[r²SCAN] B20 manganese monosilicide in P2_13: average volume per atom = 11.8 Å^3/atom; vs lab value: volume 11.82 Å³/atom (diffraction)
[r²SCAN] hafnium nickel silicide (Hf4Ni4Si7) in I4/mmm: average volume per atom = 13.9 Å^3/atom
[r2SCAN+rVV10] Bi3SbTe2 in P-3m1: average volume per atom = 34.3 Å^3/atom
[r²SCAN] Be2Ge2SbP3 in C2: average volume per atom = 19.2 Å^3/atom
[r²SCAN] zirconium selenide (ZrSe) in P4/nmm: average volume per atom = 20.9 Å^3/atom
[r²SCAN] HoCd intermetallic in Pm-3m: average volume per atom = 25.4 Å^3/atom
[r2SCAN+rVV10] scandium copper selenide (Sc2CuSe) in P4/nmm: average volume per atom = 19.3 Å^3/atom
[r2SCAN+U] BiZn4Cr3P8O28 in P1: average volume per atom = 11.5 Å^3/atom